[rVV10] Li2HfI6 in R-3 (remark: without LO-TO splitting): highest-frequency Γ mode without LO–TO splitting = 229 cm^-1
[GGA-PBEsol] Ba2WO4 in I4/mmm (remark: without LO-TO splitting): highest-frequency Γ mode without LO–TO splitting = 618 cm^-1
[LDA] Ga4NPAs2 in P-42m (remark: without LO-TO splitting): highest-frequency Γ mode without LO–TO splitting = 463 cm^-1
[GGA-PBEsol] Mg2Sc2Cu4B in I4/mmm (remark: without LO-TO splitting): highest-frequency Γ mode without LO–TO splitting = 603 cm^-1
[PET-OMat-S (machine-learned potential)] Ga6NP5 in Pmm2 (remark: without LO-TO splitting): highest-frequency Γ mode without LO–TO splitting = 538 cm^-1
[rigid-ion Morse (force field)] ilmenite NiTiO3 (remark: not the ground state; without LO-TO splitting): highest-frequency Γ mode without LO–TO splitting = 802 cm^-1 [expt.: highest zone-centre phonon 705 cm⁻¹ (powder, Raman spectroscopy)]
[HSE06] Nb3Zn2 in I4/mmm (remark: without LO-TO splitting): highest-frequency Γ mode without LO–TO splitting = 237 cm^-1
[HSE06] Nb5Ir in Cmmm (remark: without LO-TO splitting): highest-frequency Γ mode without LO–TO splitting = 259 cm^-1
[PET-OMat-S (machine-learned potential)] BaNi3 in R-3m, +2% uniaxial strain along [0001] (remark: without LO-TO splitting): highest-frequency Γ mode without LO–TO splitting = 257 cm^-1
[GGA-PBEsol] Ba2GeSe4 in Ama2 (remark: without LO-TO splitting): highest-frequency Γ mode without LO–TO splitting = 271 cm^-1
[HSE06] Pt4Pd3Si in I4/mmm, +3.38% shear strain between [110] and [001] (remark: without LO-TO splitting): highest-frequency Γ mode without LO–TO splitting = 260 cm^-1
[GGA-PBEsol] Sc2AgZn in P4/mmm (remark: without LO-TO splitting): highest-frequency Γ mode without LO–TO splitting = 225 cm^-1
[PET-MAD-S 1.6 (machine-learned potential)] Mg2Zn3S3Se2 in R3m (remark: without LO-TO splitting): highest-frequency Γ mode without LO–TO splitting = 400 cm^-1
[LDA] SBr in Aea2, at 6 GPa (remark: doubtful: it relaxed to a cell whose proportions differ from the given one's by over 8%; without LO-TO splitting): highest-frequency Γ mode without LO–TO splitting = 536 cm^-1
[r²SCAN] ordered Ta0.5Nb1.5Ni in Amm2, -0.8% biaxial strain in the (100) plane (remark: without LO-TO splitting): highest-frequency Γ mode without LO–TO splitting = 259 cm^-1
[r²SCAN] CuGa3As2Te2 in P-4m2 (remark: without LO-TO splitting): highest-frequency Γ mode without LO–TO splitting = 258 cm^-1
[GGA-PBEsol] Pb2Sn2HgTe5 in Cm (remark: without LO-TO splitting): highest-frequency Γ mode without LO–TO splitting = 151 cm^-1
[PET-MAD-S 1.6 (machine-learned potential)] LaScO3 in P-6m2 (remark: without LO-TO splitting): highest-frequency Γ mode without LO–TO splitting = 691 cm^-1
[GGA-PBEsol] PdAuSn4 in P4/mmm (remark: without LO-TO splitting): highest-frequency Γ mode without LO–TO splitting = 159 cm^-1
[GGA-PBEsol] KInF2Cl2 in P4/mmm (remark: without LO-TO splitting): highest-frequency Γ mode without LO–TO splitting = 508 cm^-1
[HISS] ordered Ba0.75Ca0.25 in P-6m2 (remark: without LO-TO splitting): highest-frequency Γ mode without LO–TO splitting = 106 cm^-1
[GGA-PBEsol] MgB2C2 in Pnnm, at 10 GPa (remark: without LO-TO splitting): highest-frequency Γ mode without LO–TO splitting = 1198 cm^-1
[r²SCAN] Pt5Au in P4/mmm, -2.4% biaxial strain in the (001) plane (remark: without LO-TO splitting): highest-frequency Γ mode without LO–TO splitting = 178 cm^-1
[HSE06] MgMo2O4 in Fd-3m, at 6 GPa (remark: without LO-TO splitting): highest-frequency Γ mode without LO–TO splitting = 797 cm^-1
[LDA] ordered In0.5Al0.5S in Cm (remark: without LO-TO splitting): highest-frequency Γ mode without LO–TO splitting = 505 cm^-1
[PET-OMat-S (machine-learned potential)] Ta3W2V in P4/mmm (remark: without LO-TO splitting): highest-frequency Γ mode without LO–TO splitting = 223 cm^-1
[PET-MAD-S 1.6+D3(BJ) (machine-learned potential)] chalcopyrite MgSiN2 in I-42d, at 5 GPa (remark: without LO-TO splitting): highest-frequency Γ mode without LO–TO splitting = 915 cm^-1 [expt.: MgSiN2 (wurtzite-derived orthorhombic, Pna21) at ambient pressure: highest zone-centre phonon 1026 cm⁻¹ (powder, Raman)]
[HSE06+D3] LuScTe2BrCl in Pmm2, -3% biaxial strain in the (001) plane (remark: without LO-TO splitting): highest-frequency Γ mode without LO–TO splitting = 293 cm^-1
[r2SCAN+D3(BJ)] RbAlTe2 in C2/c, on the lattice of CsAlTe2 (remark: without LO-TO splitting): highest-frequency Γ mode without LO–TO splitting = 357 cm^-1
[MACE-MPA-0 (machine-learned potential)] Pd2Pt2Al in C2/m, on the lattice of Ni2Pt2Al (remark: without LO-TO splitting): highest-frequency Γ mode without LO–TO splitting = 308 cm^-1
[r²SCAN] wurtzite InSb in P63mc, +4.5% shear strain between [0001] and [1-100] (remark: doubtful: differences from other cells or methods may come from unequal k-meshes, smearings or other settings; without LO-TO splitting): highest-frequency Γ mode without LO–TO splitting = 176 cm^-1 [expt.: unstrained InSb (F-43m): highest zone-centre phonon 179.5 cm⁻¹ (300 K, THz-TDS and far-FTIR reflectivity)]
[LDA] antiperovskite Sr3SnO in Pm-3m, +1.2% biaxial strain in the (001) plane (remark: without LO-TO splitting): highest-frequency Γ mode without LO–TO splitting = 278 cm^-1